Within derived from a Pourbaix diagram (r2SCAN, with tabulated energies of ions and oxides), Chevrel-phase LaMo₆Se₈ is found to have a maximum Pourbaix decomposition energy per Mo atom at pH 0 from −0.2 to 0.2 V of 1.15 eV.

Within derived from a Pourbaix diagram (r2SCAN, with tabulated energies of ions and oxides), TlMo3S3 in P63/m is found to have a maximum Pourbaix decomposition energy per Mo atom at pH 0 from −0.2 to 0.2 V of 0.96 eV.